Crystal, Symmetry, Case, Theory, Result, experimental value
HfZr3C4, #221, (110)-plane biaxial strain: +1.2%, RPBE, electronic DOS in a window of about ±0.2 eV centered on the Fermi energy 0.143 states/eV per atom, -
Ta3GeSi5, #8, -, TPSS, electronic DOS in a window of about ±0.2 eV centered on the Fermi energy 0.280 states/eV per atom, -
ZrTeO4F2, #47, in the ZrWO4F2 lattice, DFT-PBE, electronic DOS in a window of about ±0.2 eV centered on the Fermi energy 0.182 states/eV per atom, -
W, -, -, DFT (r2SCAN), electronic DOS in a window of about ±0.2 eV centered on the Fermi energy 0.388 states/eV per atom; average vF 8.754 10⁵ m/s; GH 159.8 GPa; aggregate Young's modulus Y (VRH) 413.1 GPa; C11 571.8 GPa; C12 211.9 GPa, "shear modulus 157 GPa (polycrystal, 298 K), Young's modulus 411 GPa (bcc), C11 522.4 GPa (single crystal, 300 K), C12 198 GPa (cubic, single crystal, 293 K)"
hcp Rh, -, "under uniaxial strain of +1% in the [0001] direction, other dimensions fixed", DFT-PBE, electronic DOS in a window of about ±0.2 eV centered on the Fermi energy 1.777 states/eV per atom; ΔE vs. the undeformed cell 1.741 meV/atom; σ_uniaxial (tensile > 0) 3.946 GPa, -
Ni3Fe, #166, (0001)-plane biaxial strain: -1.5%, DFT-PBEsol, electronic DOS in a window of about ±0.2 eV centered on the Fermi energy 1.212 states/eV per atom; average vF 2.750 10⁵ m/s; spin polarization around the Fermi energy -59.05 %; maximum site-projected spin moment 2.273 μ_B; ΔE vs. the undeformed cell 7.308 meV/atom; mean in-plane stress σ∥ (positive = tensile) -7.548 GPa, "unstrained Ni3Fe (Cu3Au type, Pm-3m): ordered moment 2.99 μB (for Fe, ordered state)"
L12 Pd3Fe, -, -, DFT-PBE, electronic DOS in a window of about ±0.2 eV centered on the Fermi energy 0.857 states/eV per atom; average vF 2.813 10⁵ m/s; spin polarization around the Fermi energy -50.62 %; GH 68.16 GPa; aggregate Young's modulus Y (VRH) 180.4 GPa; C11 226.7 GPa, "C11 206 GPa (L12 ordered (Cu3Au type), 80 K)"
Nb3ZrN4, C2/m, on the lattice of Hf3ZrN4, TPSS, electronic DOS in a window of about ±0.2 eV centered on the Fermi energy 0.344 states/eV per atom, -
HfZr2CN2, #107, "(001) in-plane biaxial strain of +2.4%, no out-of-plane cell relaxation", PW91, electronic DOS in a window of about ±0.2 eV centered on the Fermi energy 0.287 states/eV per atom; ΔE vs. the undeformed cell 26.58 meV/atom; mean in-plane stress σ∥ (positive = tensile) 13.03 GPa, -
LaPd2Ga3, #191, -, DFT-PBE, electronic DOS in a window of about ±0.2 eV centered on the Fermi energy 0.429 states/eV per atom, -
BaMg4Si3, #123, -, r²SCAN+D3(BJ), electronic DOS in a window of about ±0.2 eV centered on the Fermi energy 0.109 states/eV per atom, -
PtCoSi2, #26, "under uniaxial strain of +2.4% in the [100] direction, other dimensions fixed", DFT (LDA), electronic DOS in a window of about ±0.2 eV centered on the Fermi energy 0.211 states/eV per atom; ΔE vs. the undeformed cell 5.762 meV/atom; σ_uniaxial (tensile > 0) 6.131 GPa, -
SrTiPt2Ga2, #44, at a pressure of 2 GPa, DFT (r2SCAN), electronic DOS in a window of about ±0.2 eV centered on the Fermi energy 0.673 states/eV per atom, -
CdGeN2, #160, (0001)-plane biaxial strain: -1%, DFT-PBE, electronic DOS in a window of about ±0.2 eV centered on the Fermi energy 0.125 states/eV per atom; ΔE vs. the undeformed cell 1.754 meV/atom; mean in-plane stress σ∥ (positive = tensile) -2.046 GPa, -
TiNiSi2, #123, -, DFT (LDA), electronic DOS in a window of about ±0.2 eV centered on the Fermi energy 0.462 states/eV per atom; average vF 4.380 10⁵ m/s, -
TiMoCr2C2, #99, -, DFT (LDA), electronic DOS in a window of about ±0.2 eV centered on the Fermi energy 0.640 states/eV per atom, -